crystal	symmetry	case	measured	method	result
CuS2O7	No. 2	at p = 9 GPa	-	r²SCAN	longest distance from O to its first shell of neighbours 1.636 Å; change in volume -16.63 %
Fr3Cs2AgSbP	No. 160	-	-	rSCAN	calculated band gap 0.89 eV
Nb7Ru	Im-3m	+4.5% uniaxial strain along [001], other dimensions held	-	MACE-MPA-0 (machine-learned potential)	energy relative to the unstrained cell 33.38 meV/atom; uniaxial stress, positive in tension 12.92 GPa
1T-PtSe2	-	+1% [11-20] uniaxial strain	unstrained PtSe2 (P-3m1): volume = 20.18 Å³/atom (diffraction)	rev-vdW-DF2	volume 20.6 Å³ per atom
Co3Pt5 intermetallic	No. 123	-	-	PET-OMat-S (machine-learned potential)	lowest optical phonon at the zone centre (negative if imaginary) 48.77 cm⁻¹
Sn5C4O	Immm	-	-	GGA-PBEsol	bulk modulus 147 GPa
FePtNi3	Imm2	on the lattice of FeCoNi3	-	HSE03	calculated band gap 0.00 eV
Hg5ZnSe5Te	No. 143	-	-	WC	calculated band gap 0.00 eV